DFT results

1. C15 LuRh2 (Fd-3m): AM05 atomic volume 16.7 Å3/atom [measured: volume = 16.58 Å³/atom (diffraction)]